Crystal & Symmetry & Functional & Remark & Result & experiment \\
\hline
T′-Nd$_2$CuO$_4$ & - & BEEF-vdW & without LO-TO splitting & top optical phonon 483 cm⁻¹ & highest zone-centre phonon 511 cm⁻¹ (tetragonal T' structure, single crystal, infrared reflectivity) \\
B1 CsH & - & rev-vdW-DF2 & - & energy of formation -0.25 eV per atom & formation enthalpy -49.9 kJ/mol (NaCl type, 298 K) \\
B1 RbF & - & AM05 & - & TO phonon at Γ 131 cm⁻¹ & zone-centre TO phonon 156 cm⁻¹ (infrared reflectivity oscillator fit) \\
Ba$_3$Zr$_2$S$_7$ & P4$_2$/mnm, no. 136 & MS2 & - & energy of formation -2.08 eV per atom & - \\
pyrochlore Yb$_2$Ti$_2$O$_7$ & - & r²SCAN+rVV10 & - & elastic constant C33 372 GPa; elastic constant C44 106 GPa; elastic constant C66 106 GPa & - \\
Ti$_2$Ga & P6$_3$/mmc, no. 194 & r²SCAN0 & - & spin moment of Ti 1.49 μB & - \\
WB4 & P63/mmc & revTPSS & - & energy of formation -0.26 eV per atom & - \\
rock-salt PbTe & - & r²SCAN0 & - & theoretical least direct gap 1.93 eV & smallest direct gap 0.32 eV (rocksalt, 300 K) \\
B1 ZrC & - & r²SCAN+rVV10 & - & elastic constant C33 484 GPa; elastic constant C44 166 GPa; elastic constant C66 166 GPa & C44 159.3 GPa (rock salt, single crystal) \\
RbY(TeO$_3$)$_2$ & Pnma, no. 62 & PBE & - & energy of formation -1.88 eV per atom & - \\
LiLuF4 & I41/a & vdW-DF3-opt2 & - & lattice constant a 5.130 Å; lattice constant c 10.562 Å & a = 5.13, c = 10.55 Å \\
thortveitite-type Mn2P2O7 & C2/m & r²SCAN+U & - & energy of formation -2.46 eV per atom & - \\